Simulation summary

When TaIr (Cmmm, no. 65) (lattice parameters set to VIr values) is calculated with r2SCAN meta-GGA, the average DOS within approximately ±0.2 eV of the Fermi level is 0.641 states/eV per atom and the Fermi-surface average of vF is 3.954 10⁵ m/s. When Ca4O3F2 (C2/m, no. 12) is calculated with PET-OMAD-S (machine-learned potential) (remark: without LO-TO splitting), the maximum zone-center phonon frequency (no LO-TO splitting) is 466 cm^-1. We ran r2SCAN meta-GGA on TiTaNbIr (F-43m, no. 216) and found that its electron-phonon coupling parameter is 0.387 and its 300 K electron mean free path is 6.199 nm. We ran RPA@r²SCAN on SrSe2 (I4/mmm) (remark: doubtful: it includes the strain energy of another functional's geometry) and found that its ΔEf is -1.39 eV/atom. We ran HISS on Hf3TiSe5Te3 (P3m1) and found that its calculated band gap is 0.00 eV. We ran DFT (PBEsol) on Ru2Si (Fm-3m, no. 225) and found that its compression modulus is 239 GPa. When AuScS2 (R-3m, no. 166) is calculated with MACE-MPA-0 (machine-learned potential), the lowest ω_opt(Γ) (< 0 if imaginary) is 84.54 cm^-1. We ran r2SCAN meta-GGA on AlB7N8 (P3m1) and found that its lattice parameter a is 2.620 angstrom, its cell length c is 17.36 angstrom, its D_calc is 3.455 g cm⁻³, its mean nearest-neighbor separation is 1.574 angstrom, its shortest B–X distance (X in the first shell) is 1.532 angstrom and its maximum distance from B to its first-shell neighbors is 1.604 angstrom. When Zr2Cd (I4/mmm, no. 139) is calculated with HSE06 hybrid DFT (remark: without LO-TO splitting), the maximum zone-center phonon frequency (no LO-TO splitting) is 199 cm^-1. When Mg3ZnO4 (Pmmm) (-1% uniaxial strain along [010]) is calculated with DD-RSH-CAM, the calculated band gap is 6.71 eV. When RbNaMgO2 (C2/c, no. 15) is calculated with DFT (PBEsol), the electron band mass is 0.34 m_0. We ran r2SCAN meta-GGA on Mg2SSe (R-3m) (-0.5% biaxial strain in the (0001) plane) and found that its average volume per atom is 18.8 Å³/atom. We ran r2SCAN meta-GGA on Ni2PtAg3Bi6 (R-3, no. 148) ((0001) plane strained biaxially by -1%) and found that its average volume per atom is 23.1 Å³/atom. When KNaHgTe2 (I-4m2, no. 119) is calculated with WC, the elastic stiffness coefficient c13 is 13.36 GPa, the elastic stiffness coefficient c33 is 42.64 GPa, the elastic stiffness coefficient c44 is 3.52 GPa and the Hill-averaged Poisson ratio is 0.346. We ran HSE12+SOC on Ca2PtGaN (P4/mmm) and found that its calculated band gap is 0.00 eV. We ran HSE06 hybrid DFT on Ta5Ru (C2/m, no. 12) (+3% axial strain in the [010] direction) and found that its average DOS within approximately ±0.2 eV of the Fermi level is 0.529 states/eV per atom, its energy relative to the unstrained structure is 10.59 meV atom⁻¹ and its uniaxial normal stress (compression negative) is 6.463 GPa. When LiAgSe (Cmme, no. 67) is calculated with r2SCAN meta-GGA (remark: doubtful), the electron band mass is 0.32 m_0. We ran MS-B86bl on Au6AgPd (Cmmm, no. 65) and found that its average DOS within approximately ±0.2 eV of the Fermi level is 0.327 states/eV per atom. When ZrO2 (Pca21, no. 29) is calculated with AM05, the average volume per atom is 11.2 Å³/atom. As measured, it has a volume of 11.28 Å³/atom (diffraction). When ordered CdS0.2Se0.6Te0.2 (R3m, no. 160) (+1.2% axial strain in the [11-20] direction) is calculated with DFT (PBEsol) (remark: without LO-TO splitting), the maximum zone-center phonon frequency (no LO-TO splitting) is 272 cm^-1. We ran EAM (force field) on Ta4W (R-3m) (-4.5% uniaxial strain along [11-20]) and found that its lowest ω_opt(Γ) (< 0 if imaginary) is 109.3 cm^-1. When ordered Mg0.25Zn0.75O (P-4m2, no. 115) ((001) plane strained biaxially by +3%) is calculated with r2SCAN meta-GGA, the lattice parameter a is 3.329 angstrom, the cell length c is 8.615 angstrom, the D_calc is 4.947 g cm⁻³, the mean nearest-neighbor separation is 1.980 angstrom, the shortest O–X distance (X in the first shell) is 1.970 angstrom and the maximum distance from O to its first-shell neighbors is 1.987 angstrom. When CoPd5 (P-62m, no. 189) is calculated with PET-OMat-S (machine-learned potential), the elastic stiffness coefficient c44 is 32.95 GPa, the Hill-averaged Poisson ratio is 0.372, the vL (polycrystal) is 4.406 km s⁻¹, the polycrystalline transverse sound velocity is 1.991 km s⁻¹ and the elastic-constant Debye temperature TD is 272.5 K. We ran r²SCAN+rVV10 on SrIn2I4 (C2/m, no. 12) and found that its shortest I–X distance (X in the first shell) is 3.231 angstrom and its maximum distance from I to its first-shell neighbors is 3.667 angstrom.